CeHg2 (P6/mmm): theory against experiment

Volume
- calculated, r²SCAN: 25 Å³/atom
- calculated, PBE: 25.45 Å³/atom
- expt.: 24.96 Å³/atom (diffraction)